formula	system	functional	volume [Å³ per atom]	experimental value
t-ZrO2	-2.4% isotropic strain within the (110) plane	MACE-MPA-0 (machine-learned potential)	11.3	unstrained ZrO2 (P42/nmc): volume = 11.16 Å³/atom (diffraction)